Computed values

| compound | symmetry | case | theory | remark | result | lab value |
|---|---|---|---|---|---|---|
| rhombohedral scandium lanthanum aluminum oxide (Sc₂LaAlO₆) | R3, #146 | - | DFT (LDA) | - | orientationally averaged effective hole mass (harmonic average) 1.981 m_0 | - |
| orthorhombic ordered W₀.₇₅Mo₀.₂₅S₂ | Imm2, #44 | +2% biaxial strain in the (010) plane, other dimensions held | DFT-r2SCAN | - | orientationally averaged effective hole mass (harmonic average) 0.587 m_0 | - |
| Ti2Zr3O10 | R-3m | at 2 GPa | PW91 | - | orientationally averaged effective hole mass (harmonic average) 0.721 m_0 | - |
| tetragonal SrS₂ (strontium disulfide) | I4/mmm, #139 | - | rSCAN | - | orientationally averaged effective hole mass (harmonic average) 0.897 m_0 | - |
| monoclinic GeSi₂N₄ | Cc, #9 | -3% uniaxial strain along [001], other dimensions held | DFT-PBEsol | doubtful | orientationally averaged effective hole mass (harmonic average) 1.186 m_0 | - |
| α-aluminum hydride | - | +2% uniaxial strain along [0001], other dimensions held | DFT-r2SCAN | doubtful | orientationally averaged effective hole mass (harmonic average) 3.210 m_0 | - |
| rhombohedral Cs₂Tl₂I₃Cl₃ | R3m, #160 | +1% biaxial strain in the (0001) plane | DFT-PBEsol | - | orientationally averaged effective hole mass (harmonic average) 0.673 m_0; ΔE vs. the undeformed cell 0.425 meV/atom; average in-plane stress (σ_xx + σ_yy)/2 (tensile > 0) 0.213 GPa | - |
| monoclinic lanthanum nickel aluminum oxide (La₂NiAlO₆) | C2/m, #12 | - | DFT-r2SCAN | - | orientationally averaged effective hole mass (harmonic average) 2.436 m_0; largest local magnetic moment (spin contribution) 0.920 μ_B | - |
| orthorhombic BiSbTe₃ | Pnma, #62 | - | DFT-PBEsol | doubtful: the gap is so narrow that the bands may be inverted | orientationally averaged effective hole mass (harmonic average) 0.158 m_0 | BiSbTe3 (R-3m): hole mass 0.14 m_e (single crystal, cyclotron mass, p-type metallic sample, Shubnikov-de Haas oscillations) |
| rhombohedral aluminum gallium oxide (AlGaO₃) | R3c, #161 | - | DFT (LDA) | - | orientationally averaged effective hole mass (harmonic average) 1.458 m_0 | - |
| monoclinic mercury zinc selenide (HgZn₅Se₆) | Pm, #6 | - | rSCAN | - | orientationally averaged effective hole mass (harmonic average) 0.269 m_0 | - |
| orthorhombic iron disulfide | - | +0.8% uniaxial strain along [001] | DFT-r2SCAN | - | orientationally averaged effective hole mass (harmonic average) 0.870 m_0; ΔE vs. the undeformed cell 0.607 meV/atom; axial stress under uniaxial loading (tensile positive) 2.188 GPa | - |
| monoclinic ordered GeS₀.₅Se₀.₅ | P2₁/m, #11 | +1.5% uniaxial strain along [010], other dimensions held | GLLB-SC | - | orientationally averaged effective hole mass (harmonic average) 0.598 m_0 | - |
| tetragonal ordered GaP₀.₅As₀.₅ | P-4m2, #115 | on the lattice of Al2PAs | WC | - | orientationally averaged effective hole mass (harmonic average) 0.127 m_0 | - |
| monoclinic SnGeSSe | Pm, #6 | +3% biaxial strain in the (001) plane, other dimensions held | r2SCAN+rVV10 | - | orientationally averaged effective hole mass (harmonic average) 0.459 m_0; ΔE vs. the undeformed cell 11.67 meV/atom; average in-plane stress (σ_xx + σ_yy)/2 (tensile > 0) 2.350 GPa | - |
| cubic perovskite yttrium orthoaluminate | - | - | DFT (LDA) | - | orientationally averaged effective hole mass (harmonic average) 0.738 m_0 | - |
| CsRb3Se6 | Cm | -3% biaxial strain in the (001) plane | DFT (LDA) | - | orientationally averaged effective hole mass (harmonic average) 1.181 m_0 | - |
| anatase-type tin dioxide | I4₁/amd, #141 | -1.5% biaxial strain in the (100) plane | DFT-r2SCAN | doubtful | orientationally averaged effective hole mass (harmonic average) 3.087 m_0 | - |
| beta-germanium nitride | - | +2% biaxial strain in the (0001) plane | DFT-PBE | doubtful | orientationally averaged effective hole mass (harmonic average) 3.000 m_0; ΔE vs. the undeformed cell 12.03 meV/atom | - |
| orthorhombic Rb₂S₃ (rubidium trisulfide) | Cmc2₁, #36 | - | PBE+D3(BJ) | - | orientationally averaged effective hole mass (harmonic average) 2.747 m_0 | - |
| rutile-type manganese(II) fluoride | - | - | DFT-PBE | not the ground state | orientationally averaged effective hole mass (harmonic average) 2.017 m_0; largest local magnetic moment (spin contribution) 4.492 μ_B | ordered moment 5.12 μB (for Mn, neutron powder diffraction) |
| tetragonal potassium copper titanium nitride (KCuTiN₂) | P-4m2, #115 | - | LDA (VWN) | - | orientationally averaged effective hole mass (harmonic average) 1.447 m_0 | - |
| rhombohedral GaB₄N₅ | R3m, #160 | +2% biaxial strain in the (10-10) plane | DFT-PBEsol | - | orientationally averaged effective hole mass (harmonic average) 0.877 m_0; ΔE vs. the undeformed cell 13.07 meV/atom; average in-plane stress (σ_xx + σ_yy)/2 (tensile > 0) 15.06 GPa | - |
| Al5P2As3 | R3m | - | DFT-r2SCAN | - | orientationally averaged effective hole mass (harmonic average) 0.316 m_0 | - |
| tetragonal lithium silver indium selenide (LiAgIn₂Se₄) | I-4, #82 | - | WC | - | orientationally averaged effective hole mass (harmonic average) 0.292 m_0 | - |
| monoclinic indium gallium aluminum nitride (InGa₆AlN₈) | Cm, #8 | +3% uniaxial strain along [100] | LAK | - | orientationally averaged effective hole mass (harmonic average) 0.657 m_0 | - |
| cubic CaZrO3 | Pm-3m | - | DFT-PBEsol | doubtful | orientationally averaged effective hole mass (harmonic average) 1.281 m_0 | - |
| monoclinic ordered Sn₀.₅Si₀.₅O₂ | P2₁, #4 | - | DFT-PBE | doubtful | orientationally averaged effective hole mass (harmonic average) 5.001 m_0 | - |
| rhombohedral LaScO₃ (lanthanum scandate) | R-3c, #167 | at 6 GPa | SCAN | - | orientationally averaged effective hole mass (harmonic average) 0.853 m_0 | - |
| MgIr2O4 | Fd-3m | - | DFT-PBE | doubtful | orientationally averaged effective hole mass (harmonic average) 6.115 m_0 | - |
| rhombohedral In₂Al₃P₃As₂ | R3m, #160 | +1.6% biaxial strain in the (0001) plane | RPBE | - | orientationally averaged effective hole mass (harmonic average) 0.219 m_0; ΔE vs. the undeformed cell 5.418 meV/atom; average in-plane stress (σ_xx + σ_yy)/2 (tensile > 0) 2.132 GPa | - |
| orthorhombic Al₂AsPO₈ | P222, #16 | - | PBE+D3 | doubtful | orientationally averaged effective hole mass (harmonic average) 4.596 m_0 | - |